Computed values

With PBEsol, we obtain for Nb4N5 (I4/m) (compare: elements) a V0 (PBEsol) of 11.03 A^3/atom and a PBEsol formation energy of -1.220 eV per atom. When it is measured, the volume is 11.28 Å³/atom (diffraction).
With PBEsol, we obtain for Ba2ZnAs2 (Ibam) a modulus of rigidity of 21 GPa and an elastic modulus of 54 GPa.
With r2SCAN, we obtain for Zr2V3Ni(21-30) surface (P63/mmc) an E_vac − EF of 3.66 eV.
With r2SCAN, we obtain for Zr6Co2N(0 0 1) surface (P21/c) (nonmagnetic calculation) an E_vac − EF of 3.26 eV.
With r2SCAN, we obtain for LiSrPd2As2(01-13) surface (P-3m1) an E_vac − EF of 4.15 eV.
With revTPSS, we obtain for Y4As3 (I-43d) an average volume per atom of 23.2 A^3/atom.
With r2SCAN, we obtain for Pt2Ga (Pmma) a magnetic moment of 0.00 Bohr magnetons per atom.
With r2SCAN+rVV10, we obtain for ThHS (I4/mmm) an average volume per atom of 18.1 A^3/atom.